First-principles data

Q: What does HSE06 give for Ba2Sr2Ca2H7Cl4F [Pmm2, orthorhombic]?
A: The computed band gap E_g is 2.8 eV.

Task: estimate the an optimally tuned hybrid with spin-orbit coupling result for Al16AsP15 [P2/m].
Answer: computed band gap E_g 2.2 eV

Q: What does HSE06 give for CsAgTe [P-1, triclinic]?
A: The computed band gap E_g is 2.0 eV.

Task: estimate the r2SCAN result for Zr3Ir [I-42m, tetragonal].
Answer: computed band gap E_g 0.0 eV
Experimentally, it has a band gap of 0 eV (a metal, no gap).

Q: What does HSE06 give for BaPbSb2(PO4)4(P2O7) [P3, trigonal]?
A: The computed band gap E_g is 2.2 eV.

Task: estimate the r2SCAN result for Ba3Ru8O24 [P2/m, monoclinic].
Answer: computed band gap E_g 0.3 eV

Task: estimate the DD-r²SCANH with spin-orbit coupling result for AlRhO3 [R3c, rhombohedral].
Answer: computed band gap E_g 3.5 eV

Q: What does HSE06 give for CdB2O4 [P6_3, hexagonal]?
A: The computed band gap E_g is 5.3 eV.